Computed values

PET-OMat-S (machine-learned potential) predicts that ordered PbS0.5Se0.5 [No. 15] has a modulus of rigidity (Hill average) of 24.46 GPa, an E_VRH of 62.85 GPa, a highest zone-center phonon frequency of the computed cell of 191.5 cm-1 and an energy relative to the C2/m ordering of 0.022 meV per atom.
MACE-MPA-0 (machine-learned potential) predicts that LaLuO3 [P3m1] (+2.4% biaxial strain in the (0001) plane) has a lowest ω_opt(Γ) (< 0 if imaginary) of 78.37 cm-1.
PET-OMat-S (machine-learned potential) predicts that Tl3SbCl6 [No. 225] (at 3 GPa) has a volume per atom of 32.1 Å³ per atom.
PBEsol predicts that NbV2TiO8 [No. 71] (+1.5% shear strain between [100] and [001]) has an average nearest-neighbor distance ⟨d_NN⟩ of 1.944 Å, a min. Ti–1NN distance of 1.951 Å and a longest center-to-vertex distance in the Ti coordination polyhedron of 1.968 Å.
PBE+D3(BJ) predicts that NbWO4 [No. 187] (-3% biaxial strain in the (0001) plane) has a D(E) averaged from about 0.2 eV below to about 0.2 eV above E_F of 0.428 states/eV per atom and an average in-plane stress (tensile positive) of -20.44 GPa.
SevenNet-0 (machine-learned potential) predicts that ordered Ge0.5Si0.5O2 [No. 109] has a volume per atom of 8.9 Å³ per atom.
PBEsol gives AgLiP2S6 [No. 5] (-1% biaxial strain in the (010) plane) a longest center-to-vertex distance in the Ag coordination polyhedron of 2.590 Å and a strain perpendicular to the (010) plane of 1.044 %.
EAM (force field) predicts that Co8Mo3Ti [No. 115] (-1% biaxial strain in the (001) plane) has a volume per atom of 12.9 Å³ per atom.
PBE predicts that Ti2HfBa3O9 [No. 25] has a volume per atom of 13.8 Å³ per atom.
HSE06@PBE gives Ta2O5 [Pmm2] (+3% uniaxial strain along [010]) a calculated E_g (direct) of 4.424 eV. When unstrained Ta2O5 (Amm2) is measured, the band gap is 4.0 eV (powder, diffuse reflectance).
LAK predicts that ScLaO3 [No. 156] has a calculated VBM–CBM gap of 4.03 eV. Experimentally, ScLaO3 (Pnma) has a band gap of 6.0 eV (onset of optical conductivity).
PET-OMAD-S (machine-learned potential) gives NiRu5Ge3Si3 [No. 44] (+2.4% uniaxial strain along [010]) a volume per atom of 12.9 Å³ per atom.
Tersoff (force field) predicts that GeSi5 [C2/m] (-1.5% uniaxial strain along [001]) has a volume per atom of 20.3 Å³ per atom.
PBEsol gives TiZrPb2O6 [No. 25] (started as Pm) a ΔH_f of -2.47 eV atom⁻¹.
HSE06 gives TiSnO3 [No. 148] a calculated VBM–CBM gap of 2.50 eV. Experimentally, it has a band gap of 1.82 eV (powder, diffuse reflectance).
PBE predicts that Pb2LaNbO6 [C2/m] has a min. Pb–1NN distance of 2.480 Å and a longest center-to-vertex distance in the Pb coordination polyhedron of 2.555 Å.